First-principles data

YPtAl (P-62m), compare: structure | DFT (LDA) | V0 (LDA): 18.78 A^3/atom | formation energy in the local density approximation: -1.161 eV atom⁻¹
AgI (P321) | DFT-r2SCAN | theoretical density: 5.96 g/cc | cohesive energy: 2.32 eV atom⁻¹ [observed: AgI (phase not stated): cohesive energy = 453.23 kJ/mol (enthalpy of atomisation at 298 K); AgI (β): density = 5.67 g/cm³ (β form or βγ mixture at ordinary temperature)]
NpGa2 (P6/mmm) | DFT-r2SCAN | formation enthalpy: -0.56 eV atom⁻¹
LaTeBr (P4/nmm) | r2SCAN+D4 | volume per atom: 30.7 A^3/atom
Sr₃BiN (Pm3̄m) | DFT-r2SCAN | volume per atom: 28.5 A^3/atom
LiScP₂Se₆ (P3̄1c) | HSEsol | calculated minimum direct energy gap: 2.67 eV | theoretical density: 4.04 g/cc | decomposition energy (negative if stable): -57 meV/atom
Hg₂O (C2/c) | r2SCAN+rVV10 | theoretical density: 12.16 g/cc | decomposition energy (negative if stable): 18 meV/atom | cohesive energy: 1.73 eV atom⁻¹
I₂O₅ (P2₁/c) | diffusion Monte Carlo on cohesion (with LDA's fixed nodes, against r2SCAN+rVV10) | DMC correction to the cohesive energy: -0.34 eV atom⁻¹
Ag₅Fe₃Al₂S₁₀ (Pm) | DFT-r2SCAN | theoretical density: 4.28 g/cc | decomposition energy (negative if stable): 29 meV/atom | cohesive energy: 3.86 eV atom⁻¹
Zn3MnS4 (Pmc21) | DFT-r2SCAN | magnetization M: 0.00 μB per atom
Be₄(BO₄)(PO₄) (R3) | r2SCAN0 | volume per atom: 8.0 A^3/atom
Sc₂CF₂ (P3̄m1) | r2SCAN+rVV10 | calculated minimum direct energy gap: 1.70 eV
Pt₂CdBi (P6̄m2) | the RPA on formation and cohesion (on PBEsol's orbitals) | formation energy in the random phase approximation: -0.26 eV atom⁻¹
LaCuOS (P4/nmm) | DD-r2SCANH with spin-orbit coupling | calculated electronic band gap: 3.08 eV [observed: band gap = 3.1 eV (ZrCuSiAs type, direct)]
AgXeF₄ (Pmna) | DFT-r2SCAN | formation enthalpy: -0.94 eV atom⁻¹
V₃Fe₉Al₂Si₂ (P4mm) | DFT-PBE | magnetization M: 0.30 μB per atom
AgVO₃ (R32) | DFT-PBE | volume per atom: 60.1 A^3/atom [observed: AgVO3 (C2/c): volume = 14.08 Å³/atom (diffraction)]
CsK2Sb (Fm-3m) | HSEsol | volume per atom: 38.8 A^3/atom
La₂NiAlO₆ (C2/m), j: 0.45, double counting: following, kelvin: 600 | PBEsol+DMFT at 600 K with J = 0.45 eV, paramagnetic | energy gap from paramagnetic DMFT: 0.4 eV | largest long-time local moment (z component, paramagnetic DMFT): 0.9 Bohr magnetons | maximum DMFT instantaneous local moment √⟨m_z²⟩: 1.25 Bohr magnetons
Sr₃Be₂O₅ (P2₁/c) | DFT-r2SCAN | calculated electronic band gap: 4.54 eV
ZnNiPt₂O₆ (Cmmm) | DFT-r2SCAN | magnetization M: 0.00 μB per atom
MnSbS₂Cl (Pnma) | DFT-PBE | theoretical density: 4.05 g/cc | decomposition energy (negative if stable): 7 meV/atom | cohesive energy: 3.42 eV atom⁻¹
LiAgTe₂F₁₀ (P1̄) | an optimally tuned hybrid (PBE-based, with a spin-orbit correction) | excess of the minimum direct energy gap over Eg as predicted by the optimally tuned hybrid: 0.04 eV
Rb₂YBiS₄ (P2/m) | HSE06+D3 | magnetization M: 0.00 μB per atom